Computed values

Formula	Space group	Case	experiment	Functional	Remark	Result
GaAlBi2 intermetallic	P3m1, No. 156	-	-	WC	-	density of states N(E) averaged over approximately E_F ± 0.4 eV 0.088 states/eV per atom
BaCaZrNbO6	Amm2, No. 38	(2+2) SL	-	DFT-LDA	-	density of states N(E) averaged over approximately E_F ± 0.4 eV 0.143 states/eV per atom
AgCuNiIn	P4/mmm	2 + 2 superlattice	-	DFT (PBEsol)	-	density of states N(E) averaged over approximately E_F ± 0.4 eV 0.442 states/eV per atom
Ni2AgSn intermetallic	Fm-3m, No. 225	-	-	DFT (PBEsol)	-	density of states N(E) averaged over approximately E_F ± 0.4 eV 0.559 states/eV per atom
Ni	Fm-3m	-	ordered moment 0.6 μB (fcc, for Ni, 0 K, neutron diffraction)	r2SCAN meta-GGA	-	density of states N(E) averaged over approximately E_F ± 0.4 eV 1.175 states/eV per atom; spin polarization ratio near the Fermi energy -75.33 %; largest atomic spin magnetic moment 0.810 μB
VCr intermetallic	Pm-3m, No. 221	(1+1) SL	-	SCAN	-	density of states N(E) averaged over approximately E_F ± 0.4 eV 0.873 states/eV per atom; direction-averaged Drude plasma frequency 7.502 eV; orientationally averaged ρλ figure of merit 5.643 10⁻¹⁶ Ω m²
PtNiZn2 intermetallic	Pmmm, No. 47	-	-	r2SCAN meta-GGA	-	density of states N(E) averaged over approximately E_F ± 0.4 eV 0.275 states/eV per atom
RuNiGeSi	Pm, No. 6	-	-	DFT-LDA	-	density of states N(E) averaged over approximately E_F ± 0.4 eV 0.363 states/eV per atom
CaIn2 intermetallic	Fd-3m, No. 227	-	-	r²SCAN+rVV10	-	density of states N(E) averaged over approximately E_F ± 0.4 eV 0.448 states/eV per atom
Y2Ag2MgSn intermetallic	P3m1, No. 156	(2+2) SL	-	AM05	-	density of states N(E) averaged over approximately E_F ± 0.4 eV 0.732 states/eV per atom
HfZrTaNbS8	Pm, No. 6	(2+2) SL	-	r²SCAN+rVV10	-	density of states N(E) averaged over approximately E_F ± 0.4 eV 0.355 states/eV per atom
NiAgCu2 intermetallic	P4/mmm, No. 123	-	-	DFT (PBE)	doubtful	density of states N(E) averaged over approximately E_F ± 0.4 eV 0.563 states/eV per atom
Ru2IrNi intermetallic	I4/mmm, No. 139	-	-	DFT-LDA	-	density of states N(E) averaged over approximately E_F ± 0.4 eV 1.352 states/eV per atom
TaSnSe4	P2/m	-	-	PBE+D3(BJ)	-	density of states N(E) averaged over approximately E_F ± 0.4 eV 0.363 states/eV per atom
lithium indium arsenide Li2InAs	P4/mmm, No. 123	-	-	MS2	-	density of states N(E) averaged over approximately E_F ± 0.4 eV 0.297 states/eV per atom
zirconium niobium nitride ZrNbN2	P4/mmm, No. 123	-	-	DFT-LDA	-	density of states N(E) averaged over approximately E_F ± 0.4 eV 0.415 states/eV per atom
Ti2TaNbSi2Ge2	Pmm2, No. 25	(2+2) SL	-	DFT (PBE)	-	density of states N(E) averaged over approximately E_F ± 0.4 eV 0.553 states/eV per atom
FeCo2Ni	P4/mmm	-	-	DFT (PBE)	-	density of states N(E) averaged over approximately E_F ± 0.4 eV 0.907 states/eV per atom; spin polarization ratio near the Fermi energy -53.41 %; largest atomic spin magnetic moment 2.648 μB
tantalum diantimonide	C2/m, No. 12	-	-	r²SCAN+rVV10	-	density of states N(E) averaged over approximately E_F ± 0.4 eV 0.166 states/eV per atom
niobium tungsten aluminum carbide NbWAlC	P63mc, No. 186	-	-	DFT (PBE)	-	density of states N(E) averaged over approximately E_F ± 0.4 eV 0.423 states/eV per atom
platinum cobalt silicide PtCoSi2	Pmc21, No. 26	-	-	r2SCAN meta-GGA	-	density of states N(E) averaged over approximately E_F ± 0.4 eV 0.222 states/eV per atom
body-centered cubic tantalum metal	-	-	plasma energy 7.2 eV (295 K, Drude fit)	DFT (PBE)	-	density of states N(E) averaged over approximately E_F ± 0.4 eV 1.315 states/eV per atom; direction-averaged Drude plasma frequency 8.740 eV; orientationally averaged ρλ figure of merit 4.282 10⁻¹⁶ Ω m²
TcNi intermetallic	P4/mmm, No. 123	(1+1) SL	-	DFT (PBEsol)	-	density of states N(E) averaged over approximately E_F ± 0.4 eV 1.201 states/eV per atom
IrPt	P-3m1	4 + 4 superlattice	-	DFT (PBEsol)	-	density of states N(E) averaged over approximately E_F ± 0.4 eV 1.391 states/eV per atom
Fe2Co4MnNi intermetallic	P4/mmm, No. 123	(1+1) SL	-	r2SCAN meta-GGA	-	density of states N(E) averaged over approximately E_F ± 0.4 eV 0.818 states/eV per atom; spin polarization ratio near the Fermi energy -69.00 %; largest atomic spin magnetic moment 3.385 μB
lanthanum nickel germanide LaNi2Ge2	I4/mmm, No. 139	-	-	r2SCAN meta-GGA	-	density of states N(E) averaged over approximately E_F ± 0.4 eV 0.728 states/eV per atom
La3Sc intermetallic	Imm2, No. 44	-	-	DFT (PBEsol)	-	density of states N(E) averaged over approximately E_F ± 0.4 eV 1.660 states/eV per atom
ZrSnSe4	C2/m	-	-	LDA (VWN)	-	density of states N(E) averaged over approximately E_F ± 0.4 eV 0.267 states/eV per atom
Fe2PdNi intermetallic	P4/mmm, No. 123	-	-	WC	-	density of states N(E) averaged over approximately E_F ± 0.4 eV 0.753 states/eV per atom; spin polarization ratio near the Fermi energy -39.97 %; largest atomic spin magnetic moment 2.773 μB
Pb4GeCSn2	P-4m2, No. 115	(1+1) SL	-	DFT-LDA	-	density of states N(E) averaged over approximately E_F ± 0.4 eV 0.275 states/eV per atom
NbMoSe2S2	P3m1, No. 156	(2+2) SL	-	r2SCAN meta-GGA	doubtful	density of states N(E) averaged over approximately E_F ± 0.4 eV 0.368 states/eV per atom
TaWMo intermetallic	Fmm2, No. 42	-	-	DFT (PBEsol)	-	density of states N(E) averaged over approximately E_F ± 0.4 eV 0.497 states/eV per atom